InBN$_{2}$ (space group P$\bar{4}$m2) | DFT-PBEsol | calculated E$_{g}$: 0.77 eV
Pb$_{2}$ZnO$_{2}$Cl$_{2}$ (space group C2/m) | r²SCAN+rVV10 | ⟨d⟩ from the Cl site to its 2 NNs: 2.685 Å
Li$_{2}$IrSb (space group F$\bar{4}$3m) | DFT-r2SCAN | electronic DOS in a window of about ±0.2 eV centered on the Fermi energy: 0.435 states/eV per atom | average Fermi velocity: 7.181 10⁵ m/s | polarization-averaged intraband plasma energy: 6.465 eV | product of resistivity and electron mean free path, averaged over directions: 9.099 10⁻¹⁶ Ω m²
LaCo$_{3}$Pd$_{2}$ (space group Cmmm), -3% uniaxial strain along [010] | DFT-r2SCAN | lowest zone-center optical phonon frequency (negative if imaginary): 74.63 1/cm
ZrSn$_{3}$Se$_{8}$ (space group P2/m), on the lattice of VSn3Se8 | r²SCAN+D3(BJ) (remark: without LO-TO splitting) | highest-frequency Γ mode without LO–TO splitting: 268 1/cm
Pb$_{4}$Cd$_{2}$S$_{3}$Se$_{3}$ (space group C2/m), +2.25% uniaxial strain along [010] | DFT-HSE06 | calculated minimum direct band gap: 1.036 eV | strain energy per atom: 2.765 meV per atom | uniaxial normal stress (compression negative): 1.514 GPa
Hf$_{2}$ZrLiN (space group P4/mmm) | HISS | calculated E$_{g}$: 0.00 eV
Sn$_{3}$Ge$_{3}$Se$_{2}$Te$_{4}$ (space group Cm), at 1.5 GPa | DFT-HSE06 | calculated minimum direct band gap: 0.504 eV
BaPdAlIn (space group R3m), on the lattice of BaPdZnIn | r²SCAN-L | calculated E$_{g}$: 0.00 eV
WCo$_{5}$ (space group P$\bar{6}$2m) | PBEsol+DMFT | maximum dynamically screened moment of a d shell in the paramagnetic state: 0.405 Bohr magnetons | largest instantaneous d-electron local moment: 1.526 Bohr magnetons | quasiparticle mass renormalization: 1.688
CdHgS$_{2}$ (space group P$\bar{4}$m2), at 4 GPa | Stillinger-Weber (force field) (remark: without LO-TO splitting) | highest-frequency Γ mode without LO–TO splitting: 395 1/cm
V$_{3}$MoSi$_{2}$ (space group Cmmm), on the lattice of Ti3MoSi2 | DFT-HSE06 | electronic DOS in a window of about ±0.2 eV centered on the Fermi energy: 0.600 states/eV per atom
LuAlTa$_{2}$O$_{8}$ (space group P2/m) | DFT-r2SCAN | m$_{h}$* (harmonic average over directions): 2.389 mₑ
Cu$_{2}$InGaSe$_{3}$S (space group P1) | HISS | calculated minimum direct band gap: 1.839 eV | m$_{h}$* (harmonic average over directions): 0.403 mₑ | Voigt–Reuss–Hill shear modulus: 30.10 GPa | E$_{VRH}$: 78.67 GPa | ν$_{VRH}$: 0.307 | aggregate compressional wave velocity V$_{P}$: 4.470 km/s
ZrRuAuZn (space group Pmmm) | DFT-PBEsol | formation energy per atom: -0.37 eV atom⁻¹
ilmenite-type MgGeO$_{3}$, +1% uniaxial strain along [0001] | ωB97X | calculated minimum direct band gap: 11.15 eV [measured: unstrained MgGeO3 (Pbca): optical gap 5.68 eV (polycrystal, 295 K, diffuse reflectance)]